DFT results

In2GaAlSb4 (P-4m2), -1.2% biaxial strain in the (001) plane / DFT-PBEsol / unit cell dimension a 4.423 Å / unit-cell edge length c 12.80 Å / density ρ 5.395 g/cm3 / average nearest-neighbor distance 2.699 Å / smallest first-neighbour distance of indium 2.791 Å / longest In–neighbour distance in the first coordination sphere 2.794 Å
TiRuIrAl (P4mm, no. 99), under an applied pressure of 6 GPa / DFT-PBEsol / unit cell dimension a 3.015 Å / unit-cell edge length c 5.944 Å / density ρ 11.32 g/cm3 / average nearest-neighbor distance 2.580 Å / smallest first-neighbour distance of iridium 2.604 Å / longest Ir–neighbour distance in the first coordination sphere 3.015 Å
B2 RhAl (Pm-3m), at 6 GPa / DFT-r2SCAN / unit cell dimension a 2.952 Å / density ρ 8.386 g/cm3 / average nearest-neighbor distance 2.556 Å / smallest first-neighbour distance of rhodium 2.556 Å / longest Rh–neighbour distance in the first coordination sphere 2.556 Å / volume change -2.587 %; vs measured: RhAl (CsCl type, Pm-3m) at ambient pressure: a = 2.986 Å; RhAl (Pm-3m) at ambient pressure: density 8.1 g/cm³ (X-ray)
K3NaS2O8 (P-3m1) / DFT-PBEsol / unit cell dimension a 5.668 Å / unit-cell edge length c 7.293 Å / density ρ 2.720 g/cm3 / average nearest-neighbor distance 1.806 Å / smallest first-neighbour distance of potassium 2.587 Å / longest K–neighbour distance in the first coordination sphere 2.897 Å; vs measured: a = 5.66, c = 7.3 Å (aphthitalite), density 2.7 g/cm³ (glaserite (aphthitalite))
HgBa$_{2}$CuO$_{4}$ (P4/mmm, no. 123) / DFT (LDA) / unit cell dimension a 3.802 Å / unit-cell edge length c 9.417 Å / density ρ 7.352 g/cm3 / average nearest-neighbor distance 2.112 Å / smallest first-neighbour distance of oxygen 1.901 Å; vs measured: a = 3.86, c = 9.5 Å (Hg-1201)
Pb$_{5}$SSe$_{2}$Te$_{2}$ (R3m, no. 160), +2.4% isotropic strain within the (0001) plane / DFT-PBEsol / unit cell dimension a 4.487 Å / unit-cell edge length c 52.18 Å / density ρ 8.109 g/cm3 / average nearest-neighbor distance 3.086 Å / smallest first-neighbour distance of selenium 3.077 Å / longest Se–neighbour distance in the first coordination sphere 3.093 Å
Ge$_{7}$Si$_{3}$ (R3m, no. 160), +1.6% isotropic strain within the (10-10) plane / DFT-PBE / unit cell dimension a 4.008 Å / unit-cell edge length c 49.85 Å / density ρ 4.210 g/cm3 / average nearest-neighbor distance 2.448 Å / smallest first-neighbour distance of silicon 2.390 Å / longest Si–neighbour distance in the first coordination sphere 2.472 Å
PbCd$_{3}$Te$_{4}$ (R3m, no. 160) / DFT-PBE / unit cell dimension a 4.708 Å / unit-cell edge length c 48.87 Å / density ρ 5.601 g/cm3 / average nearest-neighbor distance 2.903 Å
Si$_{2}$N$_{2}$O (disilicon dinitride oxide) (Cmc2$_{1}$, no. 36), under uniaxial strain of +1% in the [001] direction / DFT-PBEsol / unit cell dimension a 8.918 Å / unit-cell edge length b 5.516 Å / unit-cell edge length c 4.916 Å / density ρ 2.751 g/cm3 / average nearest-neighbor distance 1.672 Å / smallest first-neighbour distance of nitrogen 1.732 Å; vs measured: Si2N2O (Cmc21): a = 8.872, b = 5.492, c = 4.849 Å (diffraction, on the paper's own axes); unstrained Si2N2O (orthorhombic, Cmc21): density 2.81 g/cm³ (theoretical (full) density)
ZrMoN2 (P-6m2), +1.5% biaxial strain in the (0001) plane / DFT-PBEsol / unit cell dimension a 2.981 Å / unit-cell edge length c 5.763 Å / density ρ 8.060 g/cm3 / average nearest-neighbor distance 2.204 Å / smallest first-neighbour distance of molybdenum 2.162 Å / longest Mo–neighbour distance in the first coordination sphere 2.162 Å
TiV3Co4Si4 (Pm), -1.6% uniaxial strain along [100] / DFT-PBEsol / unit cell dimension a 5.834 Å / unit-cell edge length b 3.583 Å / unit-cell edge length c 6.788 Å / density ρ 6.422 g/cm3 / average nearest-neighbor distance 2.321 Å / smallest first-neighbour distance of silicon 2.223 Å
InGaAlSb3 (P3m1), +2% uniaxial strain along [1-100] / DFT-PBEsol / unit cell dimension a 4.488 Å / unit-cell edge length c 10.82 Å / density ρ 5.146 g/cm3 / average nearest-neighbor distance 2.684 Å / smallest first-neighbour distance of gallium 2.660 Å / longest Ga–neighbour distance in the first coordination sphere 2.713 Å
Al$_{2}$Se$_{3}$ (aluminum selenide) (P-3m1, no. 164) / PBE+D3(BJ) / unit cell dimension a 3.652 Å / unit-cell edge length c 9.241 Å / density ρ 4.524 g/cm3 / average nearest-neighbor distance 2.505 Å / smallest first-neighbour distance of selenium 2.445 Å / longest Se–neighbour distance in the first coordination sphere 2.745 Å; vs measured: Al2Se3 (α): density 3.91 g/cm³
ErDy$_{2}$Co$_{13}$B$_{2}$ (P6/mmm, no. 191) / DFT-PBE / unit cell dimension a 4.959 Å / unit-cell edge length c 10.76 Å
Ba$_{2}$AlTaO$_{6}$ (barium aluminum tantalate) (P4/mmm, no. 123) / DFT-PBE / unit cell dimension a 4.032 Å / unit-cell edge length c 8.090 Å / density ρ 7.303 g/cm3 / average nearest-neighbor distance 2.148 Å
Ga$_{2}$Al$_{2}$Sb$_{3}$As (R3m, no. 160) / DFT-PBE / unit cell dimension a 4.328 Å / unit-cell edge length c 42.23 Å / density ρ 4.608 g/cm3 / average nearest-neighbor distance 2.613 Å